First-principles data

- ScInN2 (space group Pmn21), uniaxial strain ∥ [001]: +2.4%, transverse dimensions constant: r2SCAN meta-GGA (remark: doubtful) hole effective mass mh* harmonically averaged over directions 1.038 m0
- NiCuIn (space group P3m1): LAK DOS within ~0.2 eV of EF 0.442 states/eV per atom
- TaPtAs2Br2 (space group Pm): PBE+D3(BJ) volume 22 Å³ per atom
- BaAl2HfO6 (space group P4/mmm): DFT (PBE) hole effective mass mh* harmonically averaged over directions 2.083 m0
- Ni2In-type FeNiGe, +2.4% biaxial strain parallel to (11-20): LDA (VWN) net magnetization 0.8 μB/atom
- Mn2STe (space group Pm), uniaxial strain ∥ [100]: +1.5%, transverse dimensions constant: DFT (PBEsol) (remark: doubtful: the gap is so narrow that the bands may be inverted) hole effective mass mh* harmonically averaged over directions 0.531 m0
- Ta3Nb2C5 (space group R-3m), -1% biaxial strain parallel to (0001): DFT (PBE) volume 11 Å³ per atom
- SnGe7 (space group Cm), pressurized to 2 GPa: PBE+rVV10L calculated energy band gap 0.0 eV; vs experiment: SnGe7 (alloy, Fd-3m): band gap = 0.46 eV (film, 295 K, photoluminescence peak)